compound	symmetry	system	experiment	method	remark	highest phonon wavenumber at q = 0 (without LO–TO splitting) [cm-1]
tetragonal Au2 S4 Si1 Zn1	I-4, #82	-	-	MACE-MPA-0 (machine-learned potential)	without LO-TO splitting	417
In2GaP3	I-4m2	-1.5% biaxial strain in the (001) plane	-	r²SCAN	without LO-TO splitting	358
orthorhombic intermetallic CoPdAgIn	Pmmm, #47	strained +4.5% in shear between [001] and [010]	-	HISS	without LO-TO splitting	191
delafossite PtCoO2	-	-1.2% equibiaxial strain in (0001)	unstrained PtCoO2 (delafossite, R-3m): highest zone-centre phonon = 728 cm⁻¹ (A1g, highest of Raman-active modes only, Raman scattering)	PBEsol	without LO-TO splitting	708
tetragonal intermetallic Mo2Ag2Cu	I4mm, #107	-	-	r²SCAN	without LO-TO splitting	223
orthorhombic intermetallic Ta2ZnAl	Amm2, #38	+1% equibiaxial strain in (001)	-	PBEsol	without LO-TO splitting	375
rhombohedral B1 Br1 Cd2 Cl1 K1 O3	R3, #146	at the lattice parameters of RbCd2BO3BrCl	-	MACE-MPA-0 (machine-learned potential)	without LO-TO splitting	1176
Mg2GeO4	Fd-3m	-3% uniaxial strain along [001]	unstrained Mg2GeO4 (Fd-3m): highest zone-centre phonon = 777 cm⁻¹ (powder, Raman)	HISS	without LO-TO splitting	829
trigonal intermetallic MgNi3Ag2	P-3m1, #164	-	-	PET-OMat-S (machine-learned potential)	without LO-TO splitting	280
C54 TiGe2	Fddd	-	-	PET-MAD-S 1.6 (machine-learned potential)	without LO-TO splitting	308
NbS2	R-3m	at 1.5 GPa	NbS2 (3-layer polytype, R3m) at ambient pressure: highest zone-centre phonon = 450 cm⁻¹ (Raman spectroscopy)	GFN1-xTB (tight binding)	without LO-TO splitting	365
h-TiAl2	-	-1% equibiaxial strain in (100)	-	EAM (force field)	without LO-TO splitting	409
Si7C	Amm2	-	-	PBEsol	without LO-TO splitting	626
monoclinic Al2 Ga1 In1 P2 Sb2	P2, #3	+2.4% equibiaxial strain in (001)	-	HSE06	without LO-TO splitting	368
CaAg4P2	Cmmm	at 10 GPa	-	PBEsol	without LO-TO splitting	485
cubic intermetallic Ti2WNi	Fm-3m, #225	under uniaxial strain of +1.5% in the [001] direction	-	HSE06	without LO-TO splitting	285
monoclinic Ba2SrMg2As4 (barium strontium magnesium arsenide)	C2/m, #12	-	-	r²SCAN	without LO-TO splitting	274
rhombohedral Cd1 Pb3 Se3 Te1	R3m, #160	-	-	SevenNet-l3i5 (machine-learned potential)	without LO-TO splitting	164
SrScZn4	Pmmm	-	-	r²SCAN	without LO-TO splitting	216
Sr2LuPO6	Fm-3m	started as C2/m	-	r²SCAN	without LO-TO splitting	845
monoclinic ordered Rb0.5K0.5O	C2/c, #15	+2.25% axial strain along [001] at fixed cross-section	-	PET-MAD-S 1.6+D3(BJ) (machine-learned potential)	without LO-TO splitting	871
tetragonal intermetallic SrRhGa	P4/nmm, #129	-	-	PBEsol	without LO-TO splitting	234
monoclinic intermetallic MoNi	P2_1/m, #11	-	-	PET-OMat-S (machine-learned potential)	without LO-TO splitting	278
tetragonal Ca1 Cu2 S4 Si1	I-42m, #121	+1.6% axial strain along [100] at fixed cross-section	-	HSE06	without LO-TO splitting	516